First-principles data

orthorhombic MoCrMg₂O₈ in Amm2 was studied in SevenNet-l3i5 (machine-learned potential), where its bulk modulus B equals 57 GPa.
The (001) face of monoclinic ordered Ge₀.₅Si₀.₅O₂ in P2₁ (14.1 Å film) was studied in DFT (PBEsol), where its E_vac − E_CBM equals 5.2 eV.
Within PET-OMat-S (machine-learned potential), hexagonal MgHf in P-6m2 is found to have an atomic volume of 22 Å^3/atom.
tetragonal AlAg₂F₅ in P4/mmm was studied in DFT (PBEsol), where its calculated density equals 5.095 g/cm³, its mean nearest-neighbour distance equals 2.015 Å, its unit cell dimension a equals 5.534 Å, its unit cell dimension c equals 3.594 Å and its mean bond length at the Ag site for 10-fold coordination equals 2.682 Å.
Within DFT (PBEsol), monoclinic NiCoSi₂ in P2₁ is found to have an atomic volume of 11 Å^3/atom.
A (100)-oriented film of WTaGe₂Si₂ (about 8 Å thick (on the ordered crystal's own axes), with Sn for the outermost Ge) was studied in DFT (PBE), where its mean nearest-neighbour distance equals 2.660 Å, its thickness d from the bottommost to the topmost atom equals 8.146 Å and its minimum distance d_min from a substitution site to any atom in the rest of the slab equals 3.053 Å.
The (11-20) surface of Co2NiSi6 in P-3m1 (3.8 Å film) was studied in DFT (PBE) (remark: doubtful: it includes the strain energy of another functional's geometry), where its surface formation energy equals 1.6 J/m².
Within SevenNet-0 (machine-learned potential), tetragonal TaHf₂C₃ in I4/mmm is found to have a Voigt–Reuss–Hill shear modulus of 145.3 GPa, a VRH Young's modulus of 372.3 GPa, an elastic stiffness constant C11 of 462.4 GPa, an elastic stiffness constant C12 of 252.8 GPa, an elastic stiffness constant C13 of 131.8 GPa and an elastic stiffness constant C33 of 588.0 GPa.
Within HSE06@PBE, SrSnF4 in R-3m is found to have a computed width of the largest electronic gap close to EF of 4.629 eV and a computed energy separation between the highest filled and lowest empty states of 4.629 eV.
rutile titania in P4₂/mnm was studied in MACE-MPA-0+D3(BJ) (machine-learned potential), where its formation energy from the elements equals -3.2 eV per atom. When it is measured, the formation enthalpy is -943.9 kJ/mol (298 K, CODATA review of thermochemical data).
A neutral boron-site vacancy in trigonal GaB₂Al₃N₆ in P31m (36-atom cell) was studied in HSE06@PBE, where its computed width of the largest electronic gap close to EF equals 2.675 eV, its computed energy separation between the highest filled and lowest empty states equals 1.303 eV, its net spin magnetisation per cell equals 3 Bohr magnetons and its largest local spin magnetic moment μ_spin equals 0.238 Bohr magnetons.
rhombohedral ZnMgSi₂O₆ in R3 was studied in DFT (PBE), where its conduction-band effective mass equals 0.37 m₀.
Within HSE06 hybrid DFT, the (11-20) face of hexagonal Na₃Cl₂Br in P-6m2 (8.0 Å film) is found to have an E_vac − E_CBM of 2.1 eV.
The (10-10) face of hexagonal LiC₆ in P6/mmm (3.7 Å film) was studied in PBE+D3(BJ), where its average DOS within approximately ±0.2 eV of the Fermi level equals 0.191 states/eV per atom.
The (010) face of orthorhombic AlGaScN₃ in Imm2 (8.7 Å film) was studied in MACE-MPA-0 (machine-learned potential), where its surface formation energy equals 0.9 J/m².
Within DFT-LDA, the (001) face of monoclinic TiGe₂O₆ in C2 (5.8 Å film) (remark: doubtful: it includes the strain energy of another functional's geometry) is found to have a surface formation energy of 1.5 J/m².